r²SCAN run on Ba2SmOsO6 (Fm-3m) (remark: 4f levels left out) finished: calculated least direct gap = 0.98 eV, calculated band gap with spin-orbit coupling = 0.72 eV
r²SCAN run on tetragonal Al2CTe (I-42d) finished: calculated least direct gap = 1.08 eV, calculated band gap with spin-orbit coupling = 0.97 eV
r²SCAN run on orthorhombic SrAg2SiS4 (I222) finished: calculated least direct gap = 1.56 eV
r²SCAN run on tetragonal MgAl2SiN4 (I-42m) finished: calculated least direct gap = 4.04 eV
r²SCAN+rVV10 run on rhombohedral SrBi2Te4 (R-3m) finished: calculated least direct gap = 0.91 eV, calculated band gap with spin-orbit coupling = 0.00 eV
r²SCAN+U run on monoclinic manganese(IV) selenite (P21/c) finished: calculated least direct gap = 2.10 eV
r²SCAN+rVV10 run on Mg3Si4O10(OH)2 (P-1) finished: calculated least direct gap = 6.07 eV
r²SCAN run on monoclinic SRO (P21/m) finished: calculated least direct gap = 1.22 eV
r²SCAN run on monoclinic ZnZrNb2O8 (P2) finished: calculated least direct gap = 3.85 eV
r²SCAN+rVV10 run on In3AsTeSe2 (Cm) finished: calculated least direct gap = 0.72 eV, calculated band gap with spin-orbit coupling = 0.68 eV
r²SCAN run on B1 lithium bromide finished: calculated least direct gap = 5.87 eV [measured: band gap = 7.95 eV (NaCl structure)]
r²SCAN run on orthorhombic Cu2SiO3 (Imm2) finished: calculated least direct gap = 1.09 eV
r²SCAN run on Y2Zr2O7 (Fd-3m) finished: calculated least direct gap = 3.43 eV
r²SCAN run on hexagonal Sr3SbBO3 (P63/mmc) finished: calculated least direct gap = 2.66 eV, calculated band gap with spin-orbit coupling = 2.44 eV
r²SCAN+rVV10 run on triclinic Pb(AsF6)F (P-1) finished: calculated least direct gap = 5.04 eV, calculated band gap with spin-orbit coupling = 4.88 eV
r²SCAN run on monoclinic Ba2Cu2P2Te2O13 (C2/c) finished: calculated least direct gap = 1.76 eV, calculated band gap with spin-orbit coupling = 1.67 eV
r²SCAN run on monoclinic Mg3PdO2(BO3)2 (C2/m) finished: calculated least direct gap = 2.15 eV
r²SCAN run on tetragonal lithium hexafluoroplatinate(IV) (P42/mnm) finished: calculated least direct gap = 3.12 eV, calculated band gap with spin-orbit coupling = 2.93 eV
r²SCAN+rVV10 run on monoclinic Ba2GeTe2Se2 (P21/m) finished: calculated least direct gap = 1.11 eV, calculated band gap with spin-orbit coupling = 1.00 eV
r²SCAN+rVV10 run on tetragonal Sr2Ca2As2O (I4/mmm) finished: calculated least direct gap = 1.43 eV
r²SCAN+rVV10 run on SnS2O6F2 (P21/c) finished: calculated least direct gap = 4.95 eV, calculated band gap with spin-orbit coupling = 4.71 eV
r²SCAN run on trigonal MgBe2N2 (P-3m1) finished: calculated least direct gap = 5.84 eV
r²SCAN run on triclinic Er2Cu(SO4)2(TeO3)2 (P-1) (remark: 4f levels left out) finished: calculated least direct gap = 1.66 eV, calculated band gap with spin-orbit coupling = 1.65 eV
r²SCAN+U run on trigonal Mg2MnF6 (P-31m) finished: calculated least direct gap = 5.05 eV
r²SCAN run on hexagonal BaNb4O11 (P6322) finished: calculated least direct gap = 3.33 eV
r²SCAN+U run on CuNiP2O7 (C2) finished: calculated least direct gap = 1.33 eV
r²SCAN run on tetragonal AgBiOS (P4/nmm) finished: calculated least direct gap = 1.18 eV, calculated band gap with spin-orbit coupling = 0.68 eV [measured: band gap = 1.5 eV (tetragonal ZrSiCuAs type, powder, diffuse reflectance UV-Vis)]
r²SCAN run on trigonal AgIrTeO6 (P-31c) finished: calculated least direct gap = 0.09 eV, calculated band gap with spin-orbit coupling = 0.00 eV
r²SCAN run on trigonal KLiTiF6 (P312) finished: calculated least direct gap = 5.65 eV
r²SCAN run on monoclinic K2Se2O7 (C2/c) finished: calculated least direct gap = 4.11 eV
r²SCAN run on cubic bismuth platinate (Fd-3m) finished: calculated least direct gap = 1.17 eV, calculated band gap with spin-orbit coupling = 0.78 eV
r²SCAN+rVV10 run on beta-zirconium nitride bromide finished: calculated least direct gap = 2.34 eV